crystal & space group & system & functional & remark & result & experimental value \\
\hline
GeSSe & P3m1, no. 156 & -1.6% biaxial strain in the (0001) plane & PBE+D3(BJ) & - & lowest optical phonon at the zone centre (negative if imaginary) 121.9 cm⁻¹ & - \\
Sc$_{2}$InN$_{3}$ & C2/m, no. 12 & +4.5% shear strain between [010] and [100] & MACE-MPA-0 (machine-learned potential) & - & energy relative to the unstrained cell 10.39 meV/atom; shear stress 6.194 GPa & - \\
ScBN$_{2}$ & R3m, no. 160 & - & HSE06 & - & calculated band gap 3.6 eV & - \\
Na2YTe2F & Cmmm & - & SevenNet-0 (machine-learned potential) & - & shear modulus (Hill average) 15.90 GPa; Young's modulus (Hill average) 40.63 GPa; Poisson's ratio (Hill average) 0.278; longitudinal speed of sound in a polycrystal 3.659 km/s; transverse speed of sound in a polycrystal 2.029 km/s; elastic Debye temperature 218.2 K & - \\
AuZn$_{2}$Ga$_{2}$ & Ccc2, no. 37 & -1.5% biaxial strain in the (010) plane & PBE & doubtful & strain normal to the (010) plane 1.625 % & - \\
InAlN2 & P4/mmm & - & PW91 & without LO-TO splitting & highest zone-center phonon frequency 610 cm⁻¹ & - \\
SnSeTe & P3m1, no. 156 & on the lattice of PtSeTe & PBE+D3(BJ) & - & density of states within about 0.2 eV of the Fermi level 0.377 states/eV per atom; mean Fermi velocity 9.716 10⁵ m/s; elastic constant C11 178.6 GPa; elastic constant C12 109.3 GPa; elastic constant C13 149.1 GPa; elastic constant C33 139.3 GPa & - \\
ZrTaN$_{2}$ & P-3m1, no. 164 & - & PBEsol & - & formation energy -1.3 eV per atom & - \\
RuGe$_{2}$ & Fm-3m, no. 225 & - & r²SCAN+rVV10 & doubtful: it includes the strain energy of another functional's geometry & formation energy 0.0 eV per atom & - \\
WMoS$_{2}$Se$_{2}$ & P3m1, no. 156 & at 2 GPa & GW (G₀W₀@PBE) & - & calculated band gap 1.1 eV & WMoS2Se2 (alloy, P63/mmc): optical gap 1.74 eV (nanostructure, UV-Vis absorbance) \\
tetragonal YOCl & P4/nmm, no. 129 & +2.25% shear strain between [001] and [100] & HSE06 & - & calculated smallest direct gap 6.535 eV & - \\
YScAl$_{2}$N$_{4}$ & Pmm2, no. 25 & -1% biaxial strain in the (001) plane & LDA & - & calculated smallest direct gap 0.761 eV & - \\
SnSiO$_{4}$ & C2, no. 5 & +3% biaxial strain in the (010) plane & LDA & - & energy relative to the unstrained cell 1.289 meV/atom; mean in-plane stress, positive in tension 0.633 GPa & - \\
ilmenite-type ZnSnO$_{3}$ & R-3, no. 148 & - & r²SCANh & - & calculated band gap 2.8 eV & band gap 3.7 eV (powder, optical absorption) \\
PbSi$_{3}$Ge$_{4}$ & P3m1, no. 156 & -4.5% biaxial strain in the (0001) plane & revPBE & - & density of states within about 0.4 eV of the Fermi level 0.237 states/eV per atom & - \\
LiNbO$_{3}$ & C2/m, no. 12 & +0.5% uniaxial strain along [010] & PBE0@PBE & - & calculated band gap 6.4 eV & unstrained LiNbO3 (R3c): optical gap 3.79 eV \\
LaScSi$_{2}$O$_{7}$ & C2, no. 5 & at 16 GPa & PBEsol & - & volume 11 Å³ per atom & - \\
rutile NiF$_{2}$ & P4$_{2}$/mnm, no. 136 & - & SevenNet-l3i5 (machine-learned potential) & - & shear modulus (Hill average) 40.04 GPa; Young's modulus (Hill average) 107.9 GPa; Poisson's ratio (Hill average) 0.347; longitudinal speed of sound in a polycrystal 6.066 km/s; transverse speed of sound in a polycrystal 2.932 km/s; elastic Debye temperature 434.8 K & shear modulus 45.9 GPa (rutile, 300 K, Hill average from single-crystal elastic constants, ultrasonic pulse), Poisson's ratio 0.331 (rutile, 300 K, Hill average from single-crystal elastic constants, ultrasonic pulse), longitudinal speed of sound 6.147 km/s (rutile, 300 K, isotropic Hill average from single-crystal elastic constants, ultrasonic pulse), transverse speed of sound 3.088 km/s (rutile, 300 K, isotropic Hill average from single-crystal elastic constants, ultrasonic pulse), Debye temperature 459 K (single crystal, from elastic constants) \\
CePtSi2 & Cmcm & +1% biaxial strain in the (100) plane & CHGNet 0.3.0 (machine-learned potential) & - & volume 19 Å³ per atom & unstrained CePtSi2 (Cmcm): volume 18.99 Å³/atom (diffraction) \\
half-Heusler MgAuSn & F-43m & at 1.5 GPa & PET-MAD-S 1.6 (machine-learned potential) & - & lowest optical phonon at the zone centre (negative if imaginary) 137.6 cm⁻¹ & - \\
Li$_{2}$TaNbO$_{6}$ & R-3, no. 148 & - & LDA & - & calculated band gap 2.7 eV & - \\
α-Ga2O3 & R-3c & -2% biaxial strain in the (0001) plane & PBEsol & - & volume 9 Å³ per atom & unstrained Ga2O3 (C2/m): volume 10.44 Å³/atom (273 K, diffraction) \\
Ta$_{5}$TiC$_{6}$ & C2/m, no. 12 & - & PBEsol & - & density of states within about 0.4 eV of the Fermi level 0.313 states/eV per atom & - \\
NiAu$_{2}$CdZn$_{4}$ & R-3m, no. 166 & - & MS2 & - & density of states within about 0.2 eV of the Fermi level 0.310 states/eV per atom & - \\
CdZnO$_{2}$ & P3m1, no. 156 & - & PBEsol0 & - & calculated smallest direct gap 2.069 eV & - \\
VOBr & - & nanosheet, -0.75% biaxial strain in its plane & HSE06 & - & net magnetic moment 0.7 μB per atom & - \\
TlGaTeSe & Ama2, no. 40 & - & r²SCAN & doubtful: it includes the strain energy of another functional's geometry & energy relative to the Ima2 order -1.152 meV/atom & - \\
Mn3Ta4O13 & Cm & - & PBE+U & - & net magnetic moment 0.2 μB per atom & - \\
Hf$_{2}$SnS$_{6}$ & - & nanosheet & PBEsol & - & mean electron effective mass 0.44 electron masses & - \\
Sr$_{3}$PCl$_{3}$ & Pm-3m, no. 221 & - & PBE0 & - & calculated band gap 3.1 eV & - \\
Mg$_{2}$Zn$_{3}$O$_{5}$ & R3m, no. 160 & -0.75% biaxial strain in the (11-20) plane & PET-MAD-S 1.6 (machine-learned potential) & - & energy relative to the unstrained cell 0.974 meV/atom; mean in-plane stress, positive in tension -1.727 GPa & - \\
GeSnS$_{3}$Se & P3m1, no. 156 & -1.5% biaxial strain in the (0001) plane & HSE06 & - & calculated band gap 0.4 eV & - \\